Simulation summary

At the HSE level, AlBe2AgTe4 [#82] shows an energy of formation of -0.46 eV per atom.
According to GGA-PBEsol, NdSbTe [#129] has a volume of 28.8 Å³ per atom.
According to r²SCAN, Ba3MgNb2O9 [P-3m1] has a density of 6.18 g/cm³, an energy above competing phases of -58 meV/atom and a cohesive energy of 6.30 eV/atom. Measurements on Ba3MgNb2O9 (P-3m1) find a density of 6.211 g/cm³ (perovskite, theoretical density from lattice constants).
According to r²SCAN, Fe2Y5Te2 [#63] has a net moment of 0.00 μB per atom.
At the HSE level, Li2TlPS4 [I-42m] shows a calculated least direct gap of 3.07 eV.
According to r²SCAN, CrBaHO2 [#38] has a volume of 12.9 Å³ per atom.
According to r²SCAN+rVV10, zirconium monobromide (ZrBr) [#156] has a density of 5.74 g/cm³, an energy above competing phases of 69 meV/atom, a cohesive energy of 4.84 eV/atom and a states at Fermi level of 0.44 per eV per atom.
At the HSE level, beta-LiAsSe2 shows a calculated band gap of 1.17 eV. In the lab, it shows a band gap of 1.06 eV (powder).
According to r²SCAN+U, MnCo2NiO6 [#146] has a largest atomic moment of 2.64 μB, a magnetisation of 0.00 T and a lead of parallel spins over the best other order of -26 meV per magnetic atom.
According to r²SCAN+U, CrAs2O7 [#14] has an energy of formation of -1.48 eV per atom.
According to r²SCAN, Cr2LaNaO8 [#82] has a net moment of 0.00 μB per atom.
According to r²SCAN, CuTiGe [#62] has a net moment of 0.00 μB per atom.